Volume, by material and method

C10H6Br2O2S3 (P-1): experiment: 13.64 Å³/atom (100 K, diffraction) | calculated: r2SCAN+rVV10 13.36 Å³/atom
KC2N3 (P21/c): experiment: 15.18 Å³/atom (diffraction); 17.37 Å³/atom (diffraction) | calculated: r2SCAN 15.17 Å³/atom
PdCd (P4/mmm): experiment: 16.64 Å³/atom (diffraction) | calculated: PBE 17.46 Å³/atom; PBEsol 16.56 Å³/atom; HSE06 17.09 Å³/atom; r2SCAN 16.9 Å³/atom; TM 16.65 Å³/atom; LDA 15.88 Å³/atom; r2SCAN+rVV10 16.62 Å³/atom; AM05 16.46 Å³/atom
C3H6LiO7P (P-1): experiment: 9.61 Å³/atom (85 K, diffraction) | calculated: r2SCAN+rVV10 9.16 Å³/atom
GaC4N2H4Cl3 (C2/c): experiment: 14.27 Å³/atom (123 K, diffraction) | calculated: r2SCAN+rVV10 13.91 Å³/atom
Ce3Zn22 (I41/amd): experiment: 17.05 Å³/atom (diffraction) | calculated: r2SCAN 16.31 Å³/atom
Li8Be5(BO3)6 (P-1): experiment: 8.52 Å³/atom (293 K, diffraction) | calculated: r2SCAN 8.43 Å³/atom
perovskite PrCoO3 (Pnma): experiment: 10.89 Å³/atom (diffraction) | calculated: r2SCAN 10.89 Å³/atom; r2SCAN+U 11.01 Å³/atom; PBE 11.23 Å³/atom